Simulation summary

Task: estimate the PBEsol result for the indium gallium phosphide InGa2P3 (Imm2, no. 44).
Answer: lattice constant a 3.938 Å, lattice constant b 11.83 Å, lattice constant c 5.592 Å, density 4.425 g/cm³, mean distance to the nearest neighbour 2.381 Å and shortest distance between two atoms 2.353 Å

Q: What does EAM (force field) give for the (100) facet of gamma-CuTi-type TiAg (t_film = 8.7 Å)?
A: The surface energy is 1.30 J/m².

Task: estimate the r2SCAN result for the (101) facet of thorium silicide Th3Si2 (P4/mbm, no. 127) (t_film = 3.6 Å).
Answer: calculated band gap 0.00 eV

Q: What does PBE+D3 give for a two-dimensional crystal of ordered Sn0.5Ge0.5Se2 (P2/m, no. 10) (1-layer-thick film)?
A: The ionization potential is 5.72 eV.

Q: What does LDA give for a neutral indium vacancy defect in indium gallium nitride In2GaN3 (C2/m, no. 12) (biaxial ε_∥ = +2.25% in (10-10) ({211} in cubic indices), 24 atoms/cell) (remark: doubtful: the cells may differ in a second way, such as a distortion that only some of them made, so their differences needn't come from the stated change)?
A: The mean outward shift of the defect site's first shell of neighbours is 0.138 Å and the largest shift of a host atom is 0.891 Å.

Task: estimate the PBE+D3(BJ) result for As substituting for Te (site 1 of 4) in InGa3Te4 (P3m1) (6.25% As).
Answer: lattice constant a 4.133 Å, lattice constant c 16.39 Å, mean distance from the doped site to its 3 nearest neighbours 2.479 Å and change in volume per atom -2.620 %

Q: What does HSE03 give for a (001) thin film of yttrium(III) nitride (YN) (around 7 angstroms thick, outermost yttrium swapped out for scandium)?
A: The calculated smallest direct gap is 1.012 eV.

Task: estimate the PBEsol result for aluminium (Al).
Answer: density of states within about 0.4 eV of the Fermi level 0.408 states/eV per atom, Drude plasma energy (mean over directions) 12.45 eV and resistivity times mean free path, ρλ (mean over directions) 5.024 10⁻¹⁶ Ω m²
Experimentally, it has a plasma energy of 15.1 eV (Drude plasma energy) and a product of resistivity and mean free path of 7.6 10⁻¹⁶ Ω m² (single crystal, by Fuchs' model, residual resistivity against thickness).

Q: What does PW91 give for the (010) facet of hafnium niobium carbide Hf5NbC6 (C2/m, no. 12) (t_film = 14.7 Å)?
A: The work function is 2.97 eV.

Task: estimate the PBEsol result for awaruite (Ni3Fe).
Answer: net moment 1.18 μB per atom
In experiments on it, the saturation moment per atom is 1.22 μB (single crystal, 300 K, atomically ordered, volume magnetization).

Q: What does PBEsol give for the (100) surface of Pt2Si (I4/mmm) (7.9 Å film)?
A: The surface energy is 1.85 J/m².

Task: estimate the PBEsol result for the (100) facet of rutile-type silicon(IV) oxide (t_film = 6.4 Å).
Answer: surface energy 1.58 J/m²
Experimentally, SiO2 (amorphous) has a mean surface energy of 0.26 J/m² (siloxane (Si-O-Si) surface).

Q: What does PBE+D3(BJ) give for MoOS (P4/nmm, no. 129)?
A: The energy of formation is -0.90 eV per atom.

Task: estimate the SevenNet-0+D3(BJ) (machine-learned potential) result for ordered Sb2S1.5Se1.5 (Pmn21, no. 31).
Answer: shear modulus (Hill average) 9.45 GPa, Young's modulus (Hill average) 25.20 GPa and Poisson's ratio (Hill average) 0.334

Q: What does PET-MAD-S 1.6 (machine-learned potential) give for In5NAs4 (R3m, no. 160) (remark: without LO-TO splitting)?
A: The top optical phonon is 518 cm⁻¹.

Q: What does MS2 give for GaAlO3 (R32)?
A: The calculated band gap is 4.36 eV.
In the lab, GaAlO3 (alloy, R-3c) shows a band gap of 6.45 eV (film, XPS energy-loss onset).

Task: estimate the PBEsol result for the (101) surface of RhPb2 (I4/mcm) (4.5 Å film) (remark: doubtful: it includes the strain energy of another functional's geometry).
Answer: surface energy 0.80 J/m²

Task: estimate the PBE result for a silicon dopant on an arsenic site in ordered Ga0.5Al0.5As0.5Sb0.5 (R3m, no. 160) (biaxially strained by +0.8% in the ordered crystal's own (0001) plane, 1 out of 7) (remark: doubtful).
Answer: substitution energy 1.25 eV

Task: estimate the rigid-ion Morse (force field) result for the (100) facet of ordered Sr0.5Ca0.5TiO3 (I-42m, no. 121) (t_film = 8.2 Å).
Answer: surface energy 1.56 J/m²

Q: What does PBE give for the (10-10) facet of molybdenum niobium arsenide MoNbAs2 (P-3m1, no. 164) (t_film = 8.6 Å)?
A: The density of states within about 0.2 eV of the Fermi level is 0.803 states/eV per atom.

Q: What does PBE give for the (110) surface of alpha-Sn (Fd-3m) (11.7 Å film, hydrogen-capped)?
A: The ionization potential is 4.53 eV.

Q: What does HSE06 give for the (010) facet of Ga2AlAs2Sb (Cm, no. 8) (t_film = 4.2 Å)?
A: The calculated band gap is 2.24 eV.

Q: What does LDA give for Ca2ZnWO6 (P21/c)?
A: The density is 6.283 g/cm³, the mean distance to the nearest neighbour is 2.003 Å, the lattice constant a is 5.332 Å, the lattice constant b is 5.548 Å, the lattice constant c is 9.246 Å and the β of the conventional cell is 124.7 °.

Q: What does PET-OMAD-S (machine-learned potential) give for a neutral silicon vacancy defect (site 3 of 3) in ordered Ge0.125Si0.875 (I-42m, no. 121) (Ge-rich case, periodic cell with 32 atoms)?
A: The defect formation energy is 3.25 eV.